Simulation summary

According to SevenNet-l3i5+D3(BJ) (machine-learned potential), AlGaIn2O6 (R3, no. 146) has an E_form of -2.04 eV atom⁻¹.
According to DFT-r2SCAN, C2SiTi (P3m1, no. 156) (remark: doubtful: it includes the strain energy of another functional's geometry) has an E_form of -0.27 eV atom⁻¹.
At the revPBE level, Ni4Pt2Si3 (Amm2, no. 38) shows a mean density of states in a window of roughly ±0.2 eV centred on EF of 0.244 states/eV per atom.
At the DFT-PBEsol level, AgF4Sc (P4/mmm, no. 123) (at 4 GPa) shows a unit cell dimension a of 3.876 Å, a c lattice constant of 6.335 Å, a ρ_calc of 3.992 g/cm³, a ⟨dNN⟩ of 2.126 Å, a minimum first-shell coordination distance d_min of F of 1.938 Å and a maximum first-shell bond length around fluorine of 1.979 Å.
At the DFT-PBEsol level, Lu2Ge2O5 (P-3m1) (at 3 GPa) shows a calculated Eg^dir of 0.694 eV.
At the DFT-PBEsol level, Al7Ni (P-6m2, no. 187) shows a unit cell dimension a of 2.831 Å, a c lattice constant of 17.57 Å, a ρ_calc of 3.371 g/cm³, a ⟨dNN⟩ of 2.684 Å, a minimum first-shell coordination distance d_min of Al of 2.443 Å and a maximum first-shell bond length around aluminum of 2.850 Å.
According to rev-vdW-DF2, WTiMo2S8 (P-6m2) has a mean density of states in a window of roughly ±0.4 eV centred on EF of 0.151 states/eV per atom.
According to PET-OMAD-S (machine-learned potential), BiNa2SbSc (P4/nmm, no. 129) (at 1.5 GPa) has a cell volume per atom of 28.2 A^3/atom.
At the PET-OMat-S (machine-learned potential) level, LaIn6 (P4/nbm) (+1.5% uniaxial strain along [100]) shows a cell volume per atom of 28.3 A^3/atom.
At the revTPSS level, CaSn (Cmcm, no. 63) (remark: doubtful) shows an average Fermi velocity of 3.896 10⁵ m/s.
At the revPBE level, AlGa3O6 (R32, no. 155) (R32 order with 50% unlike pairs) (remark: doubtful: it includes the strain energy of another functional's geometry) shows an E − E(R3 ordering) of 6.240 meV/atom.
At the DFT-r2SCAN level, layered hexagonal aluminium nitride (P63/mmc, no. 194) (-1.5% biaxial strain in the (10-10) plane) shows a static dielectric constant of 14.5. Measurements on unstrained AlN (2H, P63mc) find a static permittivity of 8.5.
At the DFT-PBEsol level, LiBPbO4 (I-4) shows a C13 of 59.12 GPa, a C33 of 92.90 GPa, a C44 of 39.77 GPa, a ν (Hill average) of 0.308, a polycrystalline P-wave velocity of 4.543 km s⁻¹ and a shear sound speed (polycrystalline) of 2.395 km s⁻¹.
At the DFT-PBE level, hexagonal zinc monoselenide shows a Voigt–Reuss–Hill shear modulus of 26.63 GPa, an isotropic Young's modulus in the Voigt–Reuss–Hill (VRH) scheme of 69.05 GPa, a C11 of 94.20 GPa, a C12 of 42.02 GPa and a C13 of 31.04 GPa. When ZnSe (F-43m) is measured, the shear modulus is 28.5 GPa (polycrystal) and the Young's modulus is 70 GPa.
According to DFT-PBEsol, Ge3Si3N8 (C2) (-1.5% uniaxial strain along [001]) has an average electron effective mass of 0.38 m0.
At the DFT-r2SCAN level, O2SnZn (P3m1, no. 156) shows an E_form of -1.23 eV atom⁻¹.
According to PBE+rVV10L, Ag2PdSn (P3m1, no. 156) (remark: doubtful: it includes the strain energy of another functional's geometry) has an E_form of -0.05 eV atom⁻¹.
At the WC level, ZrN (zirconium(III) nitride) (P63/mmc, no. 194) (-1.5% biaxial strain in the (0001) plane) shows a cell volume per atom of 11.6 A^3/atom. Experiment gives unstrained ZrN (Fm-3m) a volume of 11.99 Å³/atom (diffraction).
At the rev-vdW-DF2 level, YGe2InTe5 (P3m1) (-3% biaxial strain in the (0001) plane) shows a unit cell dimension a of 4.147 Å, a c lattice constant of 17.53 Å, a ρ_calc of 6.280 g/cm³, a ⟨dNN⟩ of 2.926 Å, a minimum first-shell coordination distance d_min of Te of 2.847 Å and a maximum first-shell bond length around tellurium of 3.192 Å.
According to DFT (LDA), an atomically thin sheet of S4SnZr (+1.6% uniaxial strain in its plane, at right angles to a shortest lattice vector) has an ionization energy of 6.74 eV.
According to optB88-vdW, Ag17La2 (R-3m, no. 166) has a mean density of states in a window of roughly ±0.4 eV centred on EF of 0.475 states/eV per atom.
According to DFT-PBEsol, tetragonal BaTiO3 (P4mm) (+2% biaxial strain in the (110) plane) has an energy relative to the unstrained structure of 7.915 meV/atom and an average in-plane normal stress (+ tensile, − compressive) of 5.122 GPa.
According to optB88-vdW, HfSi2Zr (Pmmm, no. 47) has a mean density of states in a window of roughly ±0.2 eV centred on EF of 0.415 states/eV per atom and an average Fermi velocity of 4.474 10⁵ m/s.
At the GFN1-xTB (tight binding) level, GeN8Si5 (Pm, no. 6) (-0.75% biaxial strain in the (100) plane) shows a cell volume per atom of 11.5 A^3/atom.